The (11-20) surface plane of InGaAlP<sub>3</sub> in P3m1 (4.0 Å thick film) was studied in DFT-LDA, where its electron affinity equals 3.8 eV.

Within DFT (PBEsol), the (010) surface plane of W<sub>2</sub>Mo in Fmmm (4.5 Å thick film) is found to have a density of states within about 0.2 eV of the Fermi energy of 0.973 states/eV per atom.

A neutral Ge vacancy (VGe) (next to 4 Ge) in PbGe<sub>3</sub> in P-4m2 (32 atoms per supercell) was studied in DFT-LDA, where its density of states within about 0.4 eV of the Fermi energy equals 0.294 states/eV per atom.

A neutral Sb-on-Se antisite defect (SbSe) in a sheet of Sb<sub>2</sub>Se<sub>2</sub>Te (pure-element reservoirs, 35-atom supercell) was studied in DFT-LDA (remark: doubtful: it includes the strain energy of another functional's geometry), where its ΔE<sub>f</sub> equals 1.1 eV.

The (11-20) surface plane of InGaZnO<sub>4</sub> in R3m (6.7 Å thick film) was studied in DFT (PBE), where its surface energy equals 0.9 J m-2.

Within rSCAN, a neutral Mo-on-W antisite defect (MoW) (site 1 of 2) in WMoN<sub>2</sub> in P3m1 (-2% biaxial (0001) strain, 32-atom supercell, elemental reference states) (remark: doubtful: it includes the strain energy of another functional's geometry) is found to have a ΔE<sub>f</sub> of -0.2 eV.

Within DFT-LDA, the (10-11) surface of Mo2N in R-3m (12.2 Å film) is found to have a surface energy of 2.8 J m-2.

fergusonite YTaO<sub>4</sub> in C2/c was studied in DFT (PBE), where its maximum phonon frequency at Γ (simulation cell) equals 792.6 1/cm.

Fe<sub>2</sub>O<sub>3</sub> in R-3c was studied in DFT-LDA, where its density of states within about 0.2 eV of the Fermi energy equals 0.899 states/eV per atom, its spin polarization around the Fermi energy equals -86.06 % and its largest single-site spin moment (m<sub>max</sub>) equals 0.978 Bohr magnetons. Experimentally, it has an ordered moment of 4.9 μB (α, for Fe, 4.2 K).

TaWS<sub>4</sub> in P-6m2 was studied in DFT (PBE) (remark: doubtful), where its density of states within about 0.4 eV of the Fermi energy equals 0.329 states/eV per atom.

The (001) surface plane of CsSi in Cmcm (11.7 Å thick film) was studied in AM05, where its work function equals 1.5 eV.

Te substituting for Sb in ZnSnSb2 in I-42d (1 in 16) was studied in optB88-vdW (remark: doubtful: it includes the strain energy of another functional's geometry), where its substitution energy E<sub>sub</sub> equals -0.3 eV.

A neutral Mg vacancy (VMg) (site 1 of 2) in Mg<sub>2</sub>Cd<sub>4</sub>ZnHgTe<sub>8</sub> in Imm2 (32 atoms per supercell) was studied in DFT (PBE), where its average nearest-neighbor outward relaxation at the defect site equals -0.153 Å and its maximum change in position of a host atom equals 0.215 Å.

Within MACE-MPA-0 (machine-learned potential), Al2NP in P3m1 is found to have a Voigt–Reuss–Hill shear modulus of 54.36 GPa, an isotropic Young's modulus in the Voigt–Reuss–Hill (VRH) scheme of 141.4 GPa, an elastic modulus C<sub>11</sub> of 175.2 GPa, an elastic modulus C<sub>12</sub> of 84.11 GPa, an elastic modulus C<sub>13</sub> of 74.50 GPa and an elastic modulus C<sub>33</sub> of 255.9 GPa.

monoclinic ZrO<sub>2</sub> was studied in HSE06@PBE, where its calculated direct gap E<sub>g</sub>,dir equals 5.601 eV. In the lab, it shows a smallest direct gap of 5.3 eV (monoclinic, electron energy loss spectroscopy).

A neutral N vacancy (next to 2 Nb and 3 Ta) in Ta2NbN3 in P3 (36-atom cell, from the pure elements) was studied in SevenNet-0 (machine-learned potential), where its ΔE<sub>f</sub> equals 2.1 eV.